First-principles data

Task: estimate the B3LYP result for rock salt NaF [Fm$\bar{3}$m, No. 225].
Answer: compression modulus 50 GPa
Measurements on it find a bulk modulus of 46.5 GPa (ultrasonic).

Task: estimate the PBEsol result for CrB-type HfPt.
Answer: V/N 18.3 A^3/atom
Experimentally, HfPt (Pm-3m) has a volume of 16.85 Å³/atom (diffraction).